compound & space group & method & result & observed \\
\hline
Cr2MnIrN & Pmm2 & r²SCAN & elastic tensor component C$_{44}$ 99.9 GPa; elastic tensor component C$_{55}$ 92.9 GPa; elastic tensor component C$_{66}$ 103 GPa & - \\
Ba$_{2}$AsAt & R-3m & HSE & theoretical direct gap E$_{g}$^dir 1.87 eV; theoretical band gap with SOC 1.78 eV; theoretical E$_{g}$^dir (with SOC) 1.79 eV & - \\
Sr$_{4}$CaY$_{3}$Te$_{8}$ & R-3m & r2SCAN+rVV10 & DOS at the Fermi level 0.40 per eV per atom & - \\
C$_{18}$H$_{4}$F$_{4}$N$_{4}$S$_{4}$ & P-1 & HSE & theoretical bandgap energy 1.82 eV & - \\
K$_{2}$NaH$_{2}$IO$_{6}$·4H$_{2}$O & P-1 & r2SCAN+rVV10 & elastic tensor component C$_{11}$ 39.6 GPa; elastic tensor component C$_{12}$ 34.1 GPa; elastic tensor component C$_{13}$ 18.9 GPa; elastic tensor component C$_{22}$ 57.5 GPa; elastic tensor component C$_{23}$ 27.6 GPa; elastic tensor component C$_{33}$ 70.7 GPa & - \\
FeSn(BO$_{3}$)$_{2}$ & P-1 & r2SCAN+U & conduction-band effective mass 0.64 mₑ & - \\
magnesium manganese silicate & Pnma & HSE & largest sphere-integrated Mn moment magnitude 4.25 μB & - \\
Y4RhIn & C2/c & r²SCAN & net magnetization 0.014 T; degree of spin polarisation at the Fermi energy 10 % & - \\
Cu$_{2}$GaAlTe$_{4}$ & I-4 & r²SCAN & bandgap (r2SCAN, SOC not included) 0.99 eV & Cu2GaAlTe4 (alloy, I-42d): band gap 1.42 eV (nanostructure) \\
Sc$_{3}$Co$_{2}$Ga & P4/mmm & r²SCAN & total magnetic moment per atom 0.00 μB per atom & - \\
CoNi$_{2}$ZnN & P4/mmm & r²SCAN & B$_{0}$ 210 GPa & - \\
Ba7Pt3 & P63mc & r²SCAN & total magnetic moment per atom 0.04 μB per atom & - \\